DFT results

| Compound | Space group | System | measured | Method | Remark | Result |
|---|---|---|---|---|---|---|
| CsNiC3N3S3 | P21/c | neutral C vacancy (site 3 of 3), 44-atom cell | - | HISS | - | theoretical largest energy gap near the Fermi level 2.829 eV; theoretical electronic gap between occupied and empty levels 2.829 eV; net spin magnetization integrated over the cell 8 μB; largest atomic spin magnetic moment 1.734 μB |
| Ca6ZrSe8 | No. 139 | bromine substitutional on selenium (6-fold site), substituted fraction x = 1/16 | - | LDA | - | theoretical largest energy gap near the Fermi level 1.679 eV; theoretical electronic gap between occupied and empty levels 0.000 eV |
| ordered Ga0.375Al0.625P0.5As0.5 | No. 160 | - | - | HSE06 | - | theoretical largest energy gap near the Fermi level 1.712 eV; theoretical electronic gap between occupied and empty levels 1.712 eV |
| InAl5Sb6 | No. 6 | tin substitutional on aluminum (site 3 of 5), substituted fraction x = 1/10 | - | LAK | - | theoretical largest energy gap near the Fermi level 0.453 eV; theoretical electronic gap between occupied and empty levels 0.000 eV |
| Mg7ReP4N12 | No. 1 | well-separated dopants | - | PBEsol0 | - | theoretical largest energy gap near the Fermi level 2.597 eV; theoretical electronic gap between occupied and empty levels 2.597 eV; net spin magnetization integrated over the cell 6 μB; largest atomic spin magnetic moment 1.570 μB |
| AgZn3InS5 | No. 1 | chlorine substitutional on sulfur (site 5 of 10), substituted fraction x = 1/20 | - | HSE06 | - | theoretical largest energy gap near the Fermi level 1.357 eV; theoretical electronic gap between occupied and empty levels 0.554 eV; net spin magnetization integrated over the cell 1 μB; largest atomic spin magnetic moment 0.249 μB |
| ZrSnPtS6 | No. 156 | - | - | DD-RSH-CAM | - | theoretical largest energy gap near the Fermi level 1.312 eV; theoretical electronic gap between occupied and empty levels 1.312 eV |
| InGaAlN3 | No. 186 | neutral indium on the aluminum site, cell size N_atoms = 48 | - | r2SCAN+D3(BJ) | - | theoretical largest energy gap near the Fermi level 1.296 eV; theoretical electronic gap between occupied and empty levels 1.296 eV |
| Ga3Al3PSb5 | No. 25 | tin substitutional on antimony (site 4 of 5), substituted fraction x = 1/10 | - | r2SCAN0 | - | theoretical largest energy gap near the Fermi level 0.550 eV; theoretical electronic gap between occupied and empty levels 0.000 eV |
| ordered CaSn0.5Ge0.5Se2 | No. 10 | neutral missing tin atom, cell size N_atoms = 32 | - | HSE06 | - | theoretical largest energy gap near the Fermi level 1.508 eV; theoretical electronic gap between occupied and empty levels 0.432 eV |
| MgAl2Se4 | No. 121 | bromine substitutional on selenium, substituted fraction x = 1/20 | - | HSE06 | - | theoretical largest energy gap near the Fermi level 2.629 eV; theoretical electronic gap between occupied and empty levels 0.000 eV |
| wolframite-type GaTaO4 | - | - | band gap 4.61 eV (powder, diffuse reflectance) | HSE06 | - | theoretical largest energy gap near the Fermi level 5.133 eV; theoretical electronic gap between occupied and empty levels 5.133 eV |
| Ba2La2NiTe2O12 | No. 148 | - | - | r2SCAN+rVV10 | - | theoretical largest energy gap near the Fermi level 2.534 eV; theoretical electronic gap between occupied and empty levels 2.534 eV |
| K3WO3F3 | R3 | - | K3WO3F3 (phase not stated): band gap 4.3 eV (single crystal, inter-band transition energy) | HSE06 | - | theoretical largest energy gap near the Fermi level 6.196 eV; theoretical electronic gap between occupied and empty levels 6.196 eV |
| spinel CdIn2O4 | - | magnesium substitutional on indium, with 6.25% magnesium | - | DD-RSH-CAM | - | theoretical largest energy gap near the Fermi level 2.082 eV; theoretical electronic gap between occupied and empty levels 1.343 eV; net spin magnetization integrated over the cell 1 μB; largest atomic spin magnetic moment 0.153 μB |
| SnSi2Ge3 | No. 25 | - | - | HSEsol | - | theoretical largest energy gap near the Fermi level 0.427 eV; theoretical electronic gap between occupied and empty levels 0.427 eV |
| In4S5Br | - | sheet, far pair | - | PBEsol | - | theoretical largest energy gap near the Fermi level 1.351 eV; theoretical electronic gap between occupied and empty levels 0.114 eV |
| MgTe | F-43m | P substituting for Mg, 1 in 16 | undoped MgTe (F-43m): band gap 3.67 eV (2 K) | HSE06 | - | theoretical largest energy gap near the Fermi level 1.310 eV; theoretical electronic gap between occupied and empty levels 1.310 eV; net spin magnetization integrated over the cell 1 μB; largest atomic spin magnetic moment 0.486 μB |
| SrCaMgPAs | No. 36 | - | - | HSE06 | - | theoretical largest energy gap near the Fermi level 1.877 eV; theoretical electronic gap between occupied and empty levels 1.877 eV |
| Ag2CdSnS3Se | No. 8 | cobalt substitutional on silver, substituted fraction x = 1/8 | - | r2SCAN+rVV10 | doubtful: the moment doesn't fit the electron count, so bands are partly filled on this k-mesh | theoretical largest energy gap near the Fermi level 0.298 eV; theoretical electronic gap between occupied and empty levels 0.000 eV |
| H2MnOCl2 | No. 62 | - | - | LDA | - | theoretical largest energy gap near the Fermi level 1.930 eV; theoretical electronic gap between occupied and empty levels 1.930 eV |
| ordered WSe1.5Te0.5 | No. 10 | arsenic substitutional on tellurium, substituted fraction x = 1/4 | - | rVV10 | doubtful: the moment doesn't fit the electron count, so bands are partly filled on this k-mesh | theoretical largest energy gap near the Fermi level 0.714 eV; theoretical electronic gap between occupied and empty levels 0.000 eV |
| hexagonal WSi2 | - | - | WSi2 (hexagonal, P6222): band gap 0.4 eV (film, thermal gap from intrinsic region above 800 K, metastable phase, sheet resistivity vs temperature) | HISS | - | theoretical largest energy gap near the Fermi level 0.490 eV; theoretical electronic gap between occupied and empty levels 0.490 eV |
| In2GaN3 | No. 157 | neutral indium on the gallium site, cell size N_atoms = 36 | - | HSE12s | - | theoretical largest energy gap near the Fermi level 1.330 eV; theoretical electronic gap between occupied and empty levels 1.330 eV |
| TlGeF2Br | No. 2 | - | - | HSE06 | - | theoretical largest energy gap near the Fermi level 3.937 eV; theoretical electronic gap between occupied and empty levels 3.937 eV |
| Sn2SSe3 | P1 | Te substituting for Se (site 5 of 6), 1 in 12 | - | SCAN | - | theoretical largest energy gap near the Fermi level 0.656 eV; theoretical electronic gap between occupied and empty levels 0.656 eV |
| tetragonal SrHfO3 | No. 140 | yttrium substitutional on hafnium, substituted fraction x = 1/6 | undoped SrHfO3 (cubic perovskite, Pm-3m): band gap 6.1 eV | r2SCAN | doubtful: the cell's symmetry or starting geometry may have kept it from a lower structure | theoretical largest energy gap near the Fermi level 4.509 eV; theoretical electronic gap between occupied and empty levels 0.000 eV |
| TlSbP2S6 | No. 4 | indium substitutional on thallium, substituted fraction x = 1/4 | undoped TlSbP2S6 (P21): band gap 2.34 eV (powder, diffuse reflectance) | AM05 | - | theoretical largest energy gap near the Fermi level 1.986 eV; theoretical electronic gap between occupied and empty levels 1.986 eV |
| Cs3MnI5 | I4/mcm | neutral Cs interstitial, 36-atom cell | - | HSE06 | - | theoretical largest energy gap near the Fermi level 3.786 eV; theoretical electronic gap between occupied and empty levels 0.190 eV; net spin magnetization integrated over the cell 19 μB; largest atomic spin magnetic moment 4.573 μB |
| ordered In0.625Ga0.375P0.5As0.5 | No. 160 | - | - | HSE06 | - | theoretical largest energy gap near the Fermi level 0.692 eV; theoretical electronic gap between occupied and empty levels 0.692 eV |
| Cs5Nb2S4Cl9 | No. 71 | bromine substitutional on chlorine (site 2 of 3), substituted fraction x = 1/18 | - | evGW0@r2SCAN | - | theoretical largest energy gap near the Fermi level 3.911 eV; theoretical electronic gap between occupied and empty levels 3.911 eV |
| Ge2Si | No. 164 | - | - | vdW-DF-cx | - | theoretical largest energy gap near the Fermi level 0.418 eV; theoretical electronic gap between occupied and empty levels 0.418 eV |